Computed values

cadmium zinc selenide CdZnSe₂ (P3m1, trigonal) / PBE+D3 / calculated smallest direct gap: 0.940 eV; vs expt.: CdZnSe2 (alloy, F-43m): band gap 2.1 eV (experimental value quoted from Adachi's 2009 compilation)
Cs2Zn3N2S (P6/mmm) / PBE+D3(BJ) / calculated smallest direct gap: 0.402 eV
Mg₂SnSiO₆ (R3, rhombohedral), on the lattice of Mg2GeSiO6 / RPBE / calculated smallest direct gap: 4.104 eV
cubic perovskite EuNbO₃ / DFT (PBEsol) (remark: doubtful) / density of states within about 0.2 eV of the Fermi level: 0.312 states/eV per atom / spin polarisation near the Fermi level: 19.22 %
Sr2TiNbO6 (I4/m), +3% biaxial strain in the (001) plane, other dimensions held / SevenNet-0 (machine-learned potential) / energy relative to the unstrained cell: 23.04 meV/atom / mean in-plane stress, positive in tension: 9.112 GPa
Bi2S3 (Pnma) / DFT-LDA / hole mass (harmonic mean over directions): 1.652 m_e
magnesium tin telluride MgSnTe₂ (P4/mmm, tetragonal) / revPBE / volume: 31 Å³/atom
As (Cmce, orthorhombic), +3% uniaxial strain along [001], other dimensions held / PBE+D3(BJ) / lowest optical phonon at the zone centre (negative if imaginary): 20.49 cm⁻¹
CoPd₃GeSi₃ (Pm, monoclinic) / PET-OMat-S (machine-learned potential) / volume: 15 Å³/atom
ZnSiN₂ (P-6m2, hexagonal), at 1.5 GPa / r2SCAN+rVV10 / volume: 11 Å³/atom
H2MnO2 (C2/m) / rev-vdW-DF2 / volume: 9 Å³/atom; vs expt.: H2MnO2 (P-3m1): volume 8.20 Å³/atom (300 K, diffraction)
AlPN₂, two-dimensional (2D) nanosheet, +1.6% biaxial strain in its plane / hybrid DFT (HSE06) / electron affinity: 4.1 eV
SiSe2 (P63/mmc) / PBE+D3(BJ) (remark: doubtful) / density of states within about 0.2 eV of the Fermi level: 0.412 states/eV per atom
MgZn₃SSe₃ (Pm, monoclinic) / DFT-LDA / mean electron effective mass: 0.13 m_e
Mn₄Sb₂Sn₂O₁₃ (P1, triclinic) / PBE+U / formation energy: -1.9 eV/atom
wurtzite AlSb (P63mc) / DFT (PBE) (remark: without LO-TO splitting) / highest zone-center phonon frequency: 311 cm-1; vs expt.: AlSb (F-43m): highest zone-centre phonon 319 cm⁻¹ (infrared reststrahlen reflectivity)
Co₃Cu intermetallic (P-6m2, hexagonal) / SevenNet-0 (machine-learned potential) / elastic constant C44: 21.08 GPa / Poisson's ratio (Hill average): 0.368 / longitudinal speed of sound in a polycrystal: 5.136 km/s / transverse speed of sound in a polycrystal: 2.345 km/s / elastic Debye temperature: 353.0 K
RuNi intermetallic (Pm-3m, cubic) / DFT (PBE) / density: 10.69 g/cm³ / mean distance to the nearest neighbour: 2.526 Å / lattice constant a: 2.917 Å / mean distance from the Ni site to its 8 nearest neighbours: 2.526 Å
CaFe2Si4O12 (C2) / PBE+U / net magnetic moment: 0.0 μB/atom
lutetium mercury sulfide Lu₂HgS₄ (Fd-3m, cubic) / LAK (remark: doubtful: it includes the strain energy of another functional's geometry) / formation energy: -1.7 eV/atom
HfTiSi₂O₈ (I-4m2, tetragonal) / DFT (PBE) / calculated band gap: 2.5 eV
IrCo2 (P-3m1), -1.2% uniaxial strain along [0001] / DFT (PBEsol) (remark: not the ground state) / mean transverse strain: 0.229 %
L11 CuPt / AM05 / volume: 13 Å³/atom
Ta (Im-3m) / PET-OMat-S (machine-learned potential) / shear modulus (Hill average): 34.41 GPa / Young's modulus (Hill average): 97.26 GPa / elastic constant C11: 226.2 GPa / elastic constant C12: 167.9 GPa / elastic constant C44: 38.41 GPa; vs expt.: shear modulus 70 GPa, Young's modulus 186 GPa (body-centered cubic, 298 K), C11 260.23 GPa (cubic, single crystal, 298 K), C12 161 GPa (bcc), C44 81.8 GPa (single crystal, 298 K)